Cd5AuAg2 (No. 71) | r2SCAN | density of states N(E) averaged over approximately E_F ± 0.4 eV: 0.244 states/eV per atom | maximum zone-centre vibrational frequency of the computational cell: 160.6 cm⁻¹
CaAuCu (Imm2) | LDA | density of states N(E) averaged over approximately E_F ± 0.2 eV: 0.355 states/eV per atom
LiY2AuO2Te2 (No. 115) | PBEsol | lowest Γ-point phonon frequency excluding acoustic modes (imaginary reported as negative): 39.50 cm⁻¹
ordered Ba0.5Sr1.5MgAs2 (No. 8), +1.5% uniaxial strain along [001] | HSE06 | calculated direct band gap: 1.644 eV
Zr2AgAl (No. 123), +0.5% uniaxial strain along [110] | r2SCAN | mean atomic volume: 19.4 Å^3/atom
BaAu2Ga (R-3m) | PBEsol | mean atomic volume: 24.9 Å^3/atom
ordered In0.5Al1.5NAs (No. 156) | PET-MAD-S 1.6 (machine-learned potential) | mean atomic volume: 17.4 Å^3/atom
cubic perovskite SrSiO3, -2.4% uniaxial strain along [110] | PBEsol | lowest Γ-point phonon frequency excluding acoustic modes (imaginary reported as negative): 241.9 cm⁻¹ | isotropic average of the lattice thermal conductivity tensor at room temperature: 17.54 W/m-K | mean κ_lat of the monoisotopic crystal at room temperature: 17.65 W/m-K
ordered CaTiSn0.5Si0.5O5 (No. 5), +2.25% biaxial strain in the (010) plane | r2SCAN+D3(BJ) | energy difference ΔE with respect to the unstrained lattice: 7.596 meV/atom | average in-plane stress (tensile positive): 4.264 GPa
YLu3S8 (P1), on the lattice of YSc3S8 | PBEsol (remark: without LO-TO splitting) | highest optical phonon frequency at Γ: 540 cm⁻¹
Ca2CrMoO8 (No. 119) | PET-OMAD-S (machine-learned potential) | shear sound speed (polycrystalline): 2.897 km/s | elastic-constant Debye temperature T_D: 399.9 K
ReSn4 (No. 139) | PET-OMat-S (machine-learned potential) | ΔH_f: 0.21 eV atom⁻¹
RbZnBiF6 (No. 149) | HSE06 | calculated bandgap: 5.84 eV
Au2In3 (No. 164) | PBEsol | ρλ figure of merit for c-axis transport: 11.62 10⁻¹⁶ Ω m²
Ba4BiAs3O10 (No. 1) | PBEsol | elastic-constant Debye temperature T_D: 235.4 K
CuCNO (No. 186) | PBEsol (remark: without LO-TO splitting) | highest optical phonon frequency at Γ: 2394 cm⁻¹
TaReS3Te (No. 156) | rVV10 | lowest Γ-point phonon frequency excluding acoustic modes (imaginary reported as negative): 20.39 cm⁻¹
YTiSe (No. 129) | HSE06 | calculated bandgap: 0.00 eV
LiSnAs (No. 166), -1% biaxial strain in the (10-10) plane | LDA | mean atomic volume: 20.8 Å^3/atom
NbAs (No. 109), +1% biaxial strain in the (110) plane | PBEsol (remark: without LO-TO splitting) | highest optical phonon frequency at Γ: 272 cm⁻¹; vs measured: unstrained NbAs (non-centrosymmetric body-centred tetragonal (NbAs type), I41md): highest zone-centre phonon = 268.2 cm⁻¹ (single crystal, 300 K, polarized micro-Raman)
InGeTe2 (No. 166), +0.5% uniaxial strain along [1-100] | vdW-DF3-opt1 | density of states N(E) averaged over approximately E_F ± 0.2 eV: 0.435 states/eV per atom | average Fermi velocity: 7.244 10⁵ m/s
ordered CaS0.75Se0.25 (No. 123), at 1 GPa | r2SCAN | total (electronic + ionic) dielectric constant: 10.8
Cd3ZnO4 (P-43m), +1% biaxial strain in the (110) plane, other dimensions held | HISS | calculated bandgap: 2.01 eV; vs measured: unstrained Cd3ZnO4 (alloy, Fm-3m): optical gap = 2.8 eV
LaPtI (P-3m1), +2.25% biaxial strain in the (0001) plane | rev-vdW-DF2 | lowest Γ-point phonon frequency excluding acoustic modes (imaginary reported as negative): 42.16 cm⁻¹